When Ba incorporated on the Cs sublattice (Ba_Cs) in CsCd₄As₃ [P4/mmm] (1 in 4) is calculated with PBEsol+D3(BJ) (remark: doubtful: it includes the strain energy of another functional's geometry), the ΔE_sub is -0.78 eV. When a (010)-oriented surface of InGaAlAs₃ [Cm] (8.3 Å film) is calculated with PBE+D3, the conduction band minimum below the vacuum level is 3.70 eV. When the (001) surface of pyrite-type PtP2 [Pa-3] (11.4 Å film) is calculated with PBEsol, the surface energy is 1.69 J/m2. We ran PBEsol+D3 on a (0001)-oriented surface of corundum-type gallium sesquioxide (6.7 Å film) and found that its calculated direct gap Eg,dir is 3.151 eV. In the lab, bulk Ga2O3 (α (corundum), R-3c) shows a smallest direct gap of 5.3 eV. We ran LDA on a freestanding sheet of ZrSnSSe₃ [Cm] (1 layer) and found that its calculated direct gap Eg,dir is 0.977 eV. We ran PBEsol on N substituting for O in RbH2CdOI3 [Cc] (1 in 4) and found that its total spin magnetic moment of the cell is 1 Bohr magnetons. When Lu incorporated on the Sr sublattice (Lu_Sr) in cubic perovskite strontium titanium trioxide (25% Lu) is calculated with PW91 (remark: doubtful), the total spin magnetic moment of the cell is 0.000 Bohr magnetons and the maximum atom-resolved spin moment is 0.000 Bohr magnetons. When FeC₂N₂Te₂ [C2/m] is calculated with GLLB-SC, the mh* (harmonic average over directions) is 1.384 m_0. We ran PBEsol on a (112̄0)-oriented surface of PdAu [P6̄m2] (5.6 Å film) and found that its ⟨dNN⟩ is 2.684 Å, its z_max − z_min of the slab's atomic positions is 4.046 Å and its minimum atomic pair distance r_min is 2.670 Å. We ran r2SCAN on a (110)-oriented surface of Fe₂CoNiB₂ [Fmm2] (7.1 Å film) and found that its DOS within ~0.2 eV of EF is 0.547 states/eV per atom, its spin polarization ratio near the Fermi energy is -42.03 % and its maximum atom-resolved spin moment is 2.839 Bohr magnetons. We ran GFN1-xTB (tight binding) on neutral Li in an interstitial position (Liᵢ) in β-trisilicon tetranitride (28-atom cell) and found that its calculated largest eigenvalue gap in the neighborhood of the Fermi level is 3.408 eV and its calculated HOMO-LUMO energy gap ΔEHL is 0.000 eV. Experiment gives undoped Si3N4 (amorphous) a band gap of 5.0 eV (298 K). When a sheet of 2H-MoTe2 [P63/mmc] (2 layers) is calculated with HSE06@PBE, the calculated direct gap Eg,dir is 1.510 eV. Experiment gives bulk MoTe2 (P63/mmc) a smallest direct gap of 1.06 eV (spectroscopic ellipsometry). We ran r2SCAN+rVV10 on neutral Sb on the S site (Sb_S) in paraelectric antimony sulphoiodide (24-atom cell) and found that its total spin magnetic moment of the cell is 1 Bohr magnetons and its maximum atom-resolved spin moment is 0.163 Bohr magnetons. We ran r2SCAN+D3(BJ)-ATM on Ta₆S₆AsSe₅ [Cm] (close pair) and found that its DOS within ~0.4 eV of EF is 0.602 states/eV per atom and its pairwise interaction energy ΔE_int (positive = repulsive) is -0.365 eV. When TaW2ZrSeS7 [Pm] is calculated with LDA (remark: doubtful: it includes the strain energy of another functional's geometry), the formation energy from the elements is -1.15 eV/atom. When a (101̄0)-oriented surface of lonsdaleite (carbon) (4.3 Å film, hydrogen-capped) is calculated with r2SCAN+D4, the ionization energy is 3.64 eV. When a (112̄0)-oriented surface of CdCuS₂ [P3m1] (3.8 Å film) is calculated with PBEsol, the work function Φ is 5.84 eV. When a freestanding sheet of alpha-germanium(II) sulfide (1 layer) is calculated with PBE0@PBE, the ionization energy is 5.68 eV. Measurements on GeS (orthorhombic (GeS-type, Pnma)) find an ionisation energy of 5.7 eV (photoemission). When a neutral Hf vacancy in HfN [I4/mmm] (under -1% of biaxial strain in the (001) plane, 32-atom cell, Hf-rich) is calculated with PBE (remark: doubtful: it includes the strain energy of another functional's geometry), the ΔEf is 1.65 eV. We ran r2SCAN on a film with its surfaces parallel to the (110) planes of NiCuAl (about 12 Å thick, with Ga for the outermost Al) and found that its work function Φ is 4.84 eV. We ran r2SCAN on a film with its surfaces parallel to the (100) planes of KMgBi (about 7 Å thick (on the ordered crystal's own axes), with Hg for the outermost K) and found that its DOS within ~0.2 eV of EF is 0.640 states/eV per atom. When a (010)-oriented surface of TiTaSiGe [Cm] (3.6 Å film) is calculated with PBEsol, the DOS within ~0.2 eV of EF is 1.044 states/eV per atom. We ran PBE on the (100) surface of LiFeAs [P4/nmm] (7.6 Å film) and found that its spin polarization ratio near the Fermi energy is -26.69 % and its maximum atom-resolved spin moment is 2.123 Bohr magnetons. When a neutral Ti-on-V antisite in TiVO3 [R3c] (40-atom cell) is calculated with r2SCAN (remark: not the ground state), the total spin magnetic moment of the cell is 23 Bohr magnetons and the maximum atom-resolved spin moment is 2.291 Bohr magnetons.